Q: What does MACE-MPA-0+D3(BJ) (machine-learned potential) give for C substituting for N (site 1 of 2) in Al4N3P [Cmc21] (1 in 18)?
A: The substitution energy is 2.9 eV.

Q: What does r2SCAN give for a 2D form of Li2PdBr6 [P-31m, #162] (layer count 3)?
A: The electron affinity is 5.9 eV.

Measurements on InSe (gamma, layered, R3m) find an optical gap of 1.55 eV (few layers, 4 layers, 300 K, photoluminescence).
Task: estimate the r2SCAN+D3(BJ) result for a 2D form of γ-indium monoselenide (1L nanosheet).
Answer: calculated band gap 2.0 eV

Q: What does HSE06 give for In substituting for Ti in corundum-type Ti2O3 [R-3c] (1 in 16) (remark: doubtful: a missing or small moment may come from starting with too little spin, or none)?
A: The density of states within about 0.4 eV of the Fermi level is 0.101 states/eV per atom.

Q: What does r2SCAN give for ZnHgSeTe [C2, #5]?
A: The mean distance from Hg to its 4 nearest neighbours is 2.758 Å and the mean distance from Zn to its 4 nearest neighbours is 2.562 Å.

Q: What does HSE06 give for the Ga2AlBAs4(010) surface [Cm, #8] (9.6 Å thick)?
A: The calculated smallest direct gap is 1.528 eV.

Q: What does PET-OMAD-S (machine-learned potential) give for a neutral vacant platinum site (Va_Pt) in Pt2CuZn [R-3m, #166] (36-atom supercell, elemental reference states)?
A: The formation energy is 1.7 eV.

Q: What does MS-PBEl give for neutral interstitial hydrogen (H_i) in UAl3 (uranium trialuminide) [Pm-3m, #221] (U-rich case, periodic cell with 32 atoms) (remark: doubtful: it includes the strain energy of another functional's geometry)?
A: The formation energy is -0.1 eV.

In the lab, SiC (P63mc) shows a band gap of 3.2 eV (2H).
Task: estimate the evGW0@r2SCAN result for 2H-SiC [P63mc].
Answer: calculated widest gap near the Fermi level 3.214 eV and calculated gap between filled and empty levels 3.214 eV

Task: estimate the r2SCAN result for CrFeCo4 [P-1, #2] (remark: doubtful).
Answer: spin polarisation near the Fermi level -54.58 % and largest spin moment on one atom 2.975 μB

Task: estimate the PBEsol result for Ag6Al5 [Cm, #8].
Answer: density of states within about 0.4 eV of the Fermi level 0.319 states/eV per atom

Task: estimate the r2SCAN result for a neutral Zr vacancy (next to 2 O) in Zr6CO [R32] (32-atom cell, from the pure elements).
Answer: formation energy 2.9 eV

Task: estimate the vdW-DF3-opt1 result for the (111) surface of SrTl3 [Pm-3m] (8.4 Å film).
Answer: density of states within about 0.2 eV of the Fermi level 0.827 states/eV per atom

Q: What does vdW-DF3-opt2 give for Hf4CoBi2 [I4/mcm]?
A: The calculated band gap is 0.0 eV.

Task: estimate the r2SCAN result for Al2AsSb [Pm, #6].
Answer: lattice constant a 7.266 Å, lattice constant b 4.194 Å and lattice constant c 10.28 Å

Task: estimate the SCAN+rVV10 result for a neutral tin antisite on the tellurium site (Sn_Te) (site 1 of 4) in Pb2SnSeTe2 [P1, #1] (periodic cell with 24 atoms).
Answer: calculated gap between filled and empty levels 0.000 eV

Task: estimate the LDA result for a neutral vacant indium site (Va_In) in InAlSb2 [P-4m2, #115] (32-atom supercell, elemental reference states) (remark: doubtful: it includes the strain energy of another functional's geometry).
Answer: formation energy 2.5 eV

Task: estimate the PBEsol result for the Co2Ni3Al2(100) surface [C2/m, #12] (3.7 Å thick).
Answer: net magnetic moment 0.5 μB/atom

Q: What does PBEsol give for a neutral indium interstitial (In_i) in Hf2InN [P6_3/mmc, #194] (32-atom supercell, elemental reference states)?
A: The formation energy is 5.2 eV.

Task: estimate the BEEF-vdW result for gold incorporated on the silver sublattice (Au_Ag) in Ba4MgAg2 [P6_3/mmc, #194] (1-in-12 replacement).
Answer: density of states within about 0.4 eV of the Fermi level 0.981 states/eV per atom

Q: What does optB88-vdW give for iridium incorporated on the antimony sublattice (Ir_Sb) (next to 6 Se) in Sb2Se2Te [R3m, #160] (1-in-14 replacement)?
A: The calculated widest gap near the Fermi level is 0.275 eV and the calculated gap between filled and empty levels is 0.275 eV.

Task: estimate the HSE06 result for the Cs2PdI2Cl4(100) surface [I4/mmm, #139] (12.1 Å thick).
Answer: electron affinity 5.2 eV

Task: estimate the PBEsol+SOC result for the ZrVGe(001) surface [I4/mmm, #139] (21.6 Å thick).
Answer: density of states within about 0.2 eV of the Fermi level 0.641 states/eV per atom

Task: estimate the HSE06 result for nickel incorporated on the manganese sublattice (Ni_Mn) in tetragonal manganese mononitride (1-in-16 replacement).
Answer: density of states within about 0.4 eV of the Fermi level 0.194 states/eV per atom, spin polarisation near the Fermi level 7.85 % and largest spin moment on one atom 3.730 μB